Calculated properties

When Dy2ZrS5 (space group Pnma) (temperature: 300, mass of: Zr, mass: 178.5) is calculated with Boltzmann equation in r2SCAN, with Zr's mass set to 178.5, the share of κ_lat due to interband phonon tunnelling at room temperature (r2SCAN, Boltzmann equation, mass substitution on one element) is 8.57 %, the relative weight of four-phonon processes in the scattering of heat-conducting phonons at room temperature after changing the mass of one atomic species (r2SCAN Boltzmann transport) is 3.4 %, the phonon mean free path at 50% cumulative lattice thermal conductivity at room temperature (BTE, r2SCAN, one element's mass changed) is 42.9 nm, the a-axis lattice thermal conductivity κ_lat at room temperature with mass substitution on one element (r2SCAN, phonon BTE) is 2.53 W m⁻¹ K⁻¹, the κL along b at room temperature (r2SCAN, phonon BTE, modified mass for one element) is 3.39 W m⁻¹ K⁻¹ and the r²SCAN Boltzmann transport lattice thermal conductivity κ_lat along c at room temperature with an artificial mass for one element is 3.37 W m⁻¹ K⁻¹.
We ran TASK on fergusonite YNbO4 (space group C2/c) and found that its excess of the minimum direct energy gap over Eg (DFT, TASK functional) is 0.21 eV.
When Ni7Gd3B2 (space group P6_3/mmc, no. 194) is calculated with r2SCAN, the average volume per atom is 13.2 Å^3/atom.
We ran r2SCAN+U on Li4NiFe3P4O16 (space group Pm, no. 6) and found that its maximum local magnetic moment is 3.45 Bohr magnetons, its net magnetization is 0.08 T and its E(lowest non-FM order) − E(FM) is -12 meV per magnetic atom.
When the (210) facet of In11Se16 (space group P-4m2, no. 115) is calculated with r2SCAN (remark: perhaps lowered by a distortion), the γ_surf is 0.31 J/m^2.
We ran r2SCAN on Pt2Sc (space group Fd-3m, no. 227) and found that its net magnetization is 0.00 μ_B/atom.
We ran r2SCAN on KSc(CO3)2 (space group R-3) and found that its r2SCAN-BTE phonon thermal conductivity at room temperature, maximised over all directions is 2.48 W m⁻¹ K⁻¹.
When SnPb3Te4 (space group R3m, no. 160) is calculated with r2SCAN+rVV10, the heat of formation is -0.43 eV/atom.
When Li2SiSe3 (space group Cmc2_1, no. 36) is calculated with AMSET without the carriers' screening of phonons (r2SCAN's bands fitted to HSE06's, with spin-orbit coupling), the electron mobility at 600 K (AMSET) is 12 cm2/V·s, the n-type PF_max at 600 K calculated with AMSET is 6.5 μW/(cm K²), the S (AMSET, ne = 10¹⁹ cm⁻³, T = 600 K) is -411 μV/K, the maximum figure of merit zT under electron doping at 600 K using an assumed lattice thermal conductivity is 0.34, the μe (AMSET, 600 K, second-best axis) is 11 cm2/V·s and the electron POP scattering rate at 600 K (undoped crystal) is 181.6 per ps.
When cubic TiBaO3 is calculated with r2SCAN, the average volume per atom is 12.7 Å^3/atom. As measured, TiBaO3 (Pm-3m) has a volume of 13.61 Å³/atom (diffraction).
When thortveitite-type Sc2Si2O7 is calculated with r2SCAN, on the structure from HSE06, of the electrons alone, at long wavelengths, the r2SCAN refractive index is 1.826 and the r²SCAN-calculated refractive index anisotropy Δn is 0.076. As measured, Sc2Si2O7 (C2/m) has a refractive index of 1.793 (thortveitite, single crystal, at 589 nm, middle principal value).
We ran r2SCAN on PtY3 (space group Pnma, no. 62) and found that its average volume per atom is 28.1 Å^3/atom.
When GaGeSb (space group P-3m1, no. 164) is calculated with r2SCAN+rVV10, the heat of formation is -0.05 eV/atom.
When SnHgAg2Te4 (space group I-4, no. 82) is calculated with r2SCAN, the average volume per atom is 34.0 Å^3/atom.
We ran r2SCAN on the (01-12) surface of Pr3Nd2N4 (space group P-3m1) and found that its γ_surf is 0.92 J/m^2.
We ran r2SCAN on the (111) facet of Ti2BC (space group Cmcm, no. 63) and found that its γ_surf is 2.22 J/m^2.